First-principles data

According to LAK, CsRbIn2Br4 [C2, no. 5] has an electron effective mass of 0.64 m_0.

At the PBEsol level, the (100) surface of Cu2GeS3 [Cmc21] (11.0 Å film) shows a computed band gap of 0.74 eV. When bulk Cu2GeS3 (Cc) is measured, the band gap is 1.59 eV (exciton photoluminescence).

According to BEEF-vdW, neutral C in an interstitial position in Pd5CuSe8 [I-4m2, no. 119] (28-atom host supercell, chemical potentials taken from the elemental phases) (remark: doubtful: it includes the strain energy of another functional's geometry) has a formation enthalpy of 3.34 eV.

At the HSE06 level, VGe3O8 [Immm, no. 71] shows a maximum local spin moment of 1.004 Bohr magnetons and a median energy of optical excitations of 10.59 eV.

At the r²SCAN+D3(BJ) level, a neutral F vacancy in BSF [P21/m, no. 11] (supercell size: 24 atoms) shows a net spin magnetization integrated over the cell of 1 Bohr magnetons.

According to HSE06, a neutral Zn vacancy (site 3 of 3) in CaZn11 [I41/amd, no. 141] (supercell size: 24 atoms) has a near-Fermi-level density of states (DOS, window half-width ≈ 0.4 eV) of 0.203 states/eV per atom.

According to HSE06, Ce on the Ti site in ramsdellite TiO2 (1-in-8 replacement) has a computed largest gap near EF of 4.087 eV and a computed electronic gap between occupied and empty levels of 4.087 eV. In the lab, undoped TiO2 (phase not stated) shows a band gap of 3.1 eV (approximate).

According to HSEsol, the Ta2NbW3Mo6(001) surface [Immm, no. 71] (13.4 Å thick) has an electron work function of 4.72 eV.

According to PET-MAD-S 1.6 (machine-learned potential), the (11-20) surface of Hf2PSe [R3m] (5.4 Å film) has a surface energy σ of 1.42 J/m².

According to SevenNet-0 (machine-learned potential), Pb on the Sc site in thortveitite (Sc2Si2O7) [C2/m, no. 12] (1-in-6 replacement) has a substitutional energy of 6.78 eV.

According to PBEsol, Pb on the Al site (5-fold site) in La2Ag2Al3 [C2/m, no. 12] (1-in-12 replacement) has a near-Fermi-level density of states (DOS, window half-width ≈ 0.4 eV) of 0.628 states/eV per atom.

According to PBEsol+DMFT, Y3MnAl3SiGe [P-6] has a maximum dynamically screened moment of a d shell in the paramagnetic state of 2.248 Bohr magnetons and an instantaneous d-shell moment (maximum over sites) of 2.749 Bohr magnetons.